DFT results

compound & symmetry & experimental value & functional & result \\
\hline
Zn$_{7}$Al$_{22}$O$_{40}$ & P1 & - & HSE & calculated min. direct gap 5.41 eV \\
YSF & P63/mmc & - & HSE & calculated min. direct gap 4.37 eV \\
rutile hafnia & - & HfO2 (phase not stated): smallest direct gap 5.9 eV & HSE & calculated min. direct gap 5.64 eV \\
Ba2Mg2CuP3 & P63/mmc & - & HSE & calculated min. direct gap 1.63 eV \\
InCl (indium(I) chloride) & Pm$\bar{3}$m & - & HSE & calculated min. direct gap 1.64 eV \\
β-PbO & Pbcm & PbO (P4/nmm): smallest direct gap 2.84 eV (300 K, optical absorption) & r2SCAN+rVV10 & calculated min. direct gap 2.71 eV \\
LaAgPoO & P4/nmm & - & r²SCAN & calculated min. direct gap 1.20 eV \\
Ca$_{2}$Mo$_{3}$O$_{8}$ & R3m & - & HSE & calculated min. direct gap 2.25 eV; theoretical density 5.16 g/cc; E$_{hull}$ (compound itself excluded from the hull) -5 meV atom⁻¹ \\
H$_{2}$Si$_{2}$O$_{3}$ (hydrogen silsesquioxane) & C2 & - & HSE & calculated min. direct gap 8.44 eV \\
MnSi$_{2}$O$_{6}$ & C2/c & - & HSE & calculated min. direct gap 3.50 eV \\
Zn$_{2}$Be$_{2}$Se$_{3}$S & Pmn2$_{1}$ & - & HSE & calculated min. direct gap 3.67 eV \\
ScAlO3 & P63/mmc & - & r²SCAN & calculated min. direct gap 4.11 eV \\
SrO (strontium oxide) & Pm$\bar{3}$m & SrO (NaCl structure, Fm-3m): smallest direct gap 5.79 eV (2 K, at X); SrO (NaCl type, Fm-3m): band gap 6.0 eV (approximate) & HSE & calculated min. direct gap 4.39 eV; calculated E$_{g}$^SOC 4.33 eV \\
chalcopyrite zinc tin phosphide & - & band gap 1.45 eV (298 K), density 4.53 g/cm³ (chalcopyrite, from lattice constants) & HSEsol & calculated min. direct gap 1.74 eV; theoretical density 4.61 g/cc; E$_{hull}$ (compound itself excluded from the hull) -15 meV atom⁻¹ \\
LiBiO2(OH)2 & P21/c & - & HSE & calculated min. direct gap 2.39 eV \\
HgAu7TcSb7F48 & P-1 & - & HSE & calculated min. direct gap 1.89 eV \\
LiBSe2 & I-42d & - & HSE & calculated min. direct gap 2.76 eV; calculated E$_{g}$^SOC 2.72 eV \\
KGdHfO$_{4}$ & Pnma & - & HSE & calculated min. direct gap 5.63 eV \\
SrLu2Se4 & Pnma & - & HSE & calculated min. direct gap 2.24 eV; calculated E$_{g}$^SOC 2.14 eV \\
KMg6AlGe3O13(OH)F & P1 & - & HSE & calculated min. direct gap 4.31 eV \\
In$_{3}$W$_{2}$Te$_{3}$Se$_{4}$ & P$\bar{6}$ & - & HSE & calculated min. direct gap 1.44 eV; calculated E$_{g}$^SOC 0.89 eV \\
Sr$_{7}$Nb$_{2}$O$_{12}$ & R32 & - & HSE & calculated min. direct gap 5.09 eV \\
Ba6Sr4V6O25 & P3 & - & HSE & calculated min. direct gap 3.67 eV \\
La$_{9}$Gd$_{3}$OCl$_{34}$ & Pm & - & HSE & calculated min. direct gap 5.40 eV \\
KBiO$_{2}$ & C2/c & - & HSEsol & calculated min. direct gap 2.66 eV; calculated E$_{g}$^SOC 2.65 eV; theoretical density 6.25 g/cc; E$_{hull}$ (compound itself excluded from the hull) -41 meV atom⁻¹ \\
BaAgCuGeS$_{4}$ & I$\bar{4}$ & - & HSE & calculated min. direct gap 2.31 eV; calculated E$_{g}$^SOC 1.98 eV; theoretical density 4.65 g/cc; E$_{hull}$ (compound itself excluded from the hull) 15 meV atom⁻¹ \\
alpha-lanthanum metaborate & - & - & HSE & calculated min. direct gap 7.41 eV; calculated E$_{g}$^SOC 7.42 eV \\
BaLaCuTiO$_{6}$ & P4/mmm & - & r2SCANh & calculated min. direct gap 1.43 eV; theoretical density 6.63 g/cc; E$_{hull}$ (compound itself excluded from the hull) 20 meV atom⁻¹ \\
PbTiGeO$_{6}$ & P2$_{1}$/c & - & HSE & calculated min. direct gap 3.11 eV \\
Sc4C3 & I-43d & - & HSE & calculated min. direct gap 1.03 eV; theoretical density 3.85 g/cc; E$_{hull}$ (compound itself excluded from the hull) -39 meV atom⁻¹ \\
In$_{6}$S$_{7}$ (hexaindium heptasulfide) & P2$_{1}$/m & band gap 0.64 eV (single crystal, electrical conductivity and Hall coefficient against temperature) & HSE & calculated min. direct gap 0.92 eV; theoretical density 4.96 g/cc; E$_{hull}$ (compound itself excluded from the hull) 39 meV atom⁻¹ \\
Cs$_{10}$LiBiCu$_{4}$Nb$_{4}$Te$_{20}$ & C2 & - & HSE & calculated min. direct gap 0.75 eV; calculated E$_{g}$^SOC 0.67 eV \\